DFT results

At the HSE12+SOC level, YMoC2 in P63/mmc shows a calculated band-gap energy of 0.00 eV.
According to DFT-r2SCAN, VTa2NbC4 in No. 65 has a DOS within ~0.2 eV of EF of 0.380 states/eV per atom.
According to MACE-MPA-0 (machine-learned potential), Co5AlIn2 in I4/mmm has a formation enthalpy of 0.07 eV/atom.
At the HISS level, AlGaSe3 in No. 9 shows an atomic volume of 27.8 Å³/atom.
According to GFN1-xTB (tight binding), Cu2ZnI4 in I-42m (+2% uniaxial strain along [100], other dimensions held) has a calculated direct band gap of 2.927 eV. In experiments on Cu2ZnI4 (I-42m), the band gap is 3.1 eV (film, optical absorption).
At the DFT-PBEsol level, Zr4AuGaN2 in P-6m2 shows a bulk resistivity at room temperature of 50.9 μΩ cm.
According to AM05, Ca2HfZr3Ir4 in C222 has a DOS within ~0.4 eV of EF of 0.646 states/eV per atom.
At the r2SCAN+D3(BJ)-ATM level, RbMgN3O6 in No. 146 shows an atomic volume of 12.4 Å³/atom.
According to r2SCAN+rVV10, Mg2Zn2SnGeO8 in C2/m has a formation enthalpy of -2.19 eV/atom.
According to DFT (LDA), NbTiSi4 in Amm2 has a DOS within ~0.2 eV of EF of 0.445 states/eV per atom.
At the DFT-HSE06 level, BaCaPdCd in No. 160 shows an atomic volume of 33.2 Å³/atom.
At the DFT-HSE06 level, InAlPAs in No. 156 shows a calculated band-gap energy of 2.04 eV.
At the HISS level, CoMo3 in No. 71 (+0.5% strain applied along the [001] axis) shows an atomic volume of 14.6 Å³/atom.
According to rVV10, 3R-NbSe2 (+0.5% (0001) biaxial strain) has a DOS within ~0.2 eV of EF of 1.012 states/eV per atom, a mean magnitude of the group velocity on the Fermi surface of 2.206 10⁵ m/s, an energy relative to the unstrained structure of 0.656 meV atom⁻¹ and an average of the two in-plane principal stresses (tension taken as positive) of 0.843 GPa.
According to rVV10, Nb3MoS5Se3 in No. 156 (remark: without LO-TO splitting) has a highest optical phonon frequency at Γ of 408 cm⁻¹.
At the PBEsol+SOC level, YVOSe2 in No. 12 (under an applied pressure of 10 GPa) shows a net magnetization of 0.39 μ_B/atom.
According to DFT-PBEsol, rutile SnO2 in P42/mnm (+3.6% shear strain between [001] and [110]) has an energy relative to the unstrained structure of 4.411 meV atom⁻¹ and a shearing stress of 3.225 GPa.
According to rVV10, ReSn2S2Se4 in No. 156 has a density of 6.114 g/cm³, a mean nearest-neighbour distance of 2.630 Å, an a of 3.776 Å, a unit-cell edge length c of 17.68 Å and a Re-site bond length averaged over the 6 nearest neighbours of 2.528 Å.
At the LDA+SOC level, LaOBr in No. 129 (under an applied pressure of 1 GPa) (remark: without LO-TO splitting) shows a highest optical phonon frequency at Γ of 454 cm⁻¹.
At the DFT (LDA) level, MgZn2S2Te in No. 156 shows a formation enthalpy of -0.87 eV/atom.
According to DFT-HSE06, LaPd2Au in No. 166 has a DOS within ~0.2 eV of EF of 0.339 states/eV per atom and a mean magnitude of the group velocity on the Fermi surface of 7.441 10⁵ m/s.
At the r2SCAN+SOC level, SrZn4Si3 in No. 123 shows an atomic volume of 18.1 Å³/atom.
According to DD-r2SCANH, Na2ScSbTe4 in No. 10 has a calculated band-gap energy of 1.59 eV.
According to PET-OMat-S (machine-learned potential), LaYAg2 in No. 225 has a polycrystalline P-wave velocity of 3.313 km/s, a transverse elastic wave velocity in the polycrystal of 1.488 km/s and a θD from the mean sound velocity of 168.1 K.
According to DFT-r2SCAN, W2MoSi2C5 in No. 156 has a density of 8.150 g/cm³, a mean nearest-neighbour distance of 1.948 Å, an a of 3.112 Å, a unit-cell edge length c of 14.09 Å and a Mo-site bond length averaged over the 4 nearest neighbours of 2.018 Å.
At the DFT-PBEsol level, SrCa3Ag6Ga2 in No. 160 shows a compression modulus of 62 GPa.
According to RS-DDH, wurtzite CdS has a calculated direct band gap of 2.287 eV. Experiment gives it a band gap of 2.4 eV (295 K).
At the mBEEF level, Ti6SnTe2 in No. 189 shows an atomic volume of 18.6 Å³/atom.
According to r2SCAN+rVV10, H6O2ICl in No. 160 (-1% (0001) biaxial strain) has an energy relative to the unstrained structure of 0.357 meV atom⁻¹ and an average of the two in-plane principal stresses (tension taken as positive) of -0.343 GPa.
According to DFT-r2SCAN, Al2BN2P in No. 44 has a density of 3.076 g/cm³, a mean nearest-neighbour distance of 1.780 Å, an a of 3.147 Å, a b of 9.187 Å, a unit-cell edge length c of 4.621 Å and an Al-site bond length averaged over the 3 nearest neighbours of 1.924 Å.
At the DFT-PBEsol level, alpha-Zn2V2O7 (+2% (001) biaxial strain) shows a calculated band-gap energy of 2.52 eV.
According to DFT-r2SCAN, CsK2InCl4 in P2/m (remark: doubtful) has an orientationally averaged effective hole mass (harmonic average) of 2.803 m₀.